DFT results

Calculations on InLa₂BaN in P4/mmm with r²SCAN+SOC yield a theoretical Eg of 0.00 eV.

Calculations on HfV2N in P4/nmm with PBEsol+DMFT yield a largest local d moment surviving at long times in the paramagnet of 0.447 μB, a maximum short-time (τ = 0) d-shell moment of 1.936 μB and a ratio of the quasiparticle effective mass to the band mass of 1.345.

Calculations on V₃NbC₄ in Pmm2 with PET-OMat-S (machine-learned potential) yield a bulk elastic modulus of 194 GPa.

Calculations on NaGeO₆I in P312 with HSE06 yield a formation enthalpy of -1.09 eV atom⁻¹.

With PBEsol, we obtain for Zn2ScAl3O8 in R-3m a lowest Γ-point phonon frequency excluding acoustic modes (imaginary reported as negative) of 167.0 cm⁻¹, an average ε∞ of 3.809, a direction-averaged n(0) of 1.952 and an optical anisotropy Δn (ne − no) of 0.073.

With PBEsol+SOC, we obtain for L1₂-ordered AgPd₃ an atomic volume of 15.0 A^3/atom.

Calculations on Al₃P₂As in I-4m2 (+3% biaxial strain in the (001) plane) with GFN1-xTB (tight binding) yield an atomic volume of 22.0 A^3/atom.

Calculations on Ba2SiO4 in I4/mmm with r²SCAN+D3(BJ) (remark: without LO-TO splitting) yield a highest-frequency Γ mode without LO–TO splitting of 698 cm⁻¹. In the lab, Ba2SiO4 (Pnma) shows a highest zone-centre phonon of 910 cm⁻¹ (powder, Raman).

Calculations on ordered Cs₂ZnSn₀.₅Si₀.₅ in Amm2 with AM05 yield an atomic volume of 40.2 A^3/atom.

Calculations on Tl2ZrCl4I2 in C2/m with PBEsol yield an average ε∞ of 4.868 and a direction-averaged n(0) of 2.206.

Calculations on ordered Mg₀.₂Cd₀.₈S in R3m with optB88-vdW yield a me* of 0.14 m_0.

With vdW-DF-cx, we obtain for AlNaCs₂F₆ in Fm-3m an atomic volume of 15.7 A^3/atom. In the lab, AlNaCs2F6 (R-3m) shows a volume of 16.46 Å³/atom (diffraction).